r2SCAN run on Zn2Ga2O5 (R3m) finished: E_form = -1.84 eV atom⁻¹
Boltzmann equation in the hybrid HSE06, with Zn's mass set to 112.4 run on ordered ZnSe0.25S0.75 (R3m), temperature: 300, mass of: Zn, mass: 112.4 finished: off-diagonal share of the phonon thermal conductivity at 300 K in an HSE06 BTE calculation with the mass of one atomic species changed = 1.00 %, Γ_4ph/Γ_total of heat-carrying modes (300 K, BTE, HSE06, modified mass for one element) = 17.0 %, κ_L-weighted median phonon MFP at 300 K (HSE06 BTE, one element's atomic mass modified) = 379.3 nm, κ_lat(300 K) along the a axis from the BTE with HSE06 force constants and mass substitution on one element = 20.91 W/m·K, lattice thermal conductivity along the b axis at 300 K from the Boltzmann transport equation in HSE06 with the atomic mass of one element changed = 20.91 W/m·K, c-axis κ_L at 300 K (HSE06, phonon BTE, one element's mass modified) = 18.98 W/m·K
r²SCAN+rVV10 run on SrYAgS3 (Cmcm) finished: ρ = 4.64 g/cm3, signed distance to the hull of all other phases (positive above) = 24 meV atom⁻¹, cohesive energy E_c = 4.98 eV atom⁻¹
r²SCAN+U run on GaV3O9 (C2/m) finished: E_form = -2.24 eV atom⁻¹
r2SCAN run on Zr3Te4S2 (P3m1) finished: magnetization M = 0.00 μ_B/atom
r2SCAN run on Hf6C5 (C2/m) finished: r2SCAN electron-phonon resistivity at 300 K in the lowest-resistivity direction = 14.78 μΩ-cm
r²SCAN+rVV10 run on beta-divanadium pentoxide (P21/m) finished: mean atomic volume = 11.1 A^3/atom [experimental value: V2O5 (Pmmn): volume 12.91 Å³/atom (diffraction)]
r2SCAN run on AgAlO2 (P63/mmc) finished: K_0 = 175 GPa
r²SCAN+rVV10 run on Mg2ScCr3S8 (R-3m) finished: magnetization M = 0.00 μ_B/atom
Boltzmann equation in r²SCAN+U+rVV10 run on Co4Ta2O9 (P-3c1) (remark: without scattering by spins) finished: lattice thermal conductivity along the least conductive direction at 300 K (BTE, r2SCAN+U) = 5.77 W/m·K, κ_L,max/κ_L,min at 300 K from the r²SCAN+U phonon BTE = 1.00, orientation-averaged phonon thermal conductivity at 300 K calculated with vdW-corrected r²SCAN+U = 5.8 W/m·K
r2SCAN run on Sn(SeO3)2 (P21/c) finished: magnetization M = 0.00 μ_B/atom
r2SCAN run on Zr3O (R-3c) finished: ratio of the second-largest to the largest principal plasma energy = 0.65, solar absorption efficiency of a flat surface = 45 %, light transmittance τ_v of a layer of thickness 10 nm under daylight illumination = 22 %, plasmonic quality factor −ε_1/ε_2 at 633 nm = 0.00, reflectance (633 nm) = 54 %, absolute reflectance anisotropy between polarizations at 633 nm = 10 points
HSE06 run on ordered In0.2Al0.8Sb (Imm2) finished: theoretical min. direct gap = 1.68 eV, theoretical electronic band gap E_g with SOC included = 1.40 eV
r²SCAN+U run on LiFeF3 (Cmc21) finished: magnetization M = 0.00 μ_B/atom
r²SCAN+rVV10 run on NbMo3 (Fm-3m) finished: plasma frequency ω_p along a = 7.61 eV, b-axis plasma frequency = 7.61 eV, plasma frequency along the c axis = 7.61 eV, largest principal plasma frequency = 7.61 eV
phonons alone in r²SCAN, at 300 K run on YRuCu (Imma) finished: electron λ_mfp (300 K, r2SCAN) = 6.0 nm
r²SCAN, from the Fermi surface run on AlTi4N3 (P63/mmc) finished: mean plasma frequency = 1.70 eV
DD-RSH-CAM with spin-orbit coupling run on Ba3Zr2O7 (I4/mmm) finished: theoretical DD-RSH-CAM direct–fundamental gap difference E_g,dir − E_g = 0.22 eV
perturbation theory (r²SCAN) run on SrCuAs (P63/mmc) finished: ε_∞ used in AMSET = 11.8
r2SCAN run on barium copper tin selenide (BaCu2SnSe4) (Ama2), (100) slab finished: ionization potential = 3.76 eV
HSE06+D3 run on HfSeS (P21/m) finished: E_form = -1.65 eV atom⁻¹
r²SCAN, intrinsic part, bands filled at 300 K run on Zr4C3O (C2/m) finished: r²SCAN intrinsic SHC for a spin current polarized along its flow direction = 42 ħ/e S/cm, intrinsic spin Hall conductivity calculated with r²SCAN = -42 ħ/e S/cm
r²SCAN, with independent particles run on Sr2Mn2CuAs2O2 (I-4m2) finished: extinction coefficient κ of the film at a wavelength of 193 nm = 1.51, 193 nm refractive index (RI) of the film = 1.70, absorber thickness for OD = 3 at λ = 193 nm = 71 nm
r2SCAN run on ordered Sr0.5Ca0.5O2 (C2) finished: r2SCAN-BTE κ_l ∥ a at 300 K = 5.84 W/m·K, κ_ph(300 K) parallel to b from the Peierls–Boltzmann equation at the r²SCAN level = 5.52 W/m·K, c-axis lattice thermal conductivity at 300 K from the Boltzmann transport equation with r2SCAN = 4.95 W/m·K, mean free path above which phonons carry half of the heat at 300 K (Boltzmann transport, r²SCAN) = 20.4 nm, isotopically pure average lattice thermal conductivity at 300 K (r2SCAN, BTE) = 5.52 W/m·K, four-phonon scattering fraction for heat-carrying modes at 300 K from the Boltzmann transport equation with r2SCAN = 12.3 %
r²SCAN+rVV10 run on Na3VO4 (Pmn21) finished: ρ = 2.63 g/cm3, signed distance to the hull of all other phases (positive above) = -74 meV atom⁻¹, cohesive energy E_c = 4.82 eV atom⁻¹ [experimental value: Na3VO4 (cubic): density 2.722 g/cm³]
HSE06 run on Pb3GeO5 (P21) finished: theoretical min. direct gap = 3.34 eV
r²SCAN+rVV10 run on (001) CuIn2AsTe2 surface (I-4m2) (remark: may be polar) finished: E_surf = 0.99 J/m^2
rev-vdW-DF2 run on HgZrS2 (P-3m1) finished: magnetization M = 0.00 μ_B/atom
HSE06+D3 run on Cu2CdSnSeS3 (Cm) finished: mean atomic volume = 21.3 A^3/atom
r2SCAN run on (100) Zr3Al2N surface (P4132) finished: WF = 3.44 eV
r2SCAN run on Mg3MnTe4 (I-42m) finished: E_form = -0.94 eV atom⁻¹
r²SCAN's bands fitted to HSE06's (with spin-orbit coupling) run on BiSbTe3 (P2/m) finished: bandgap of the input band structure (HSE06 with SOC) = 0.12 eV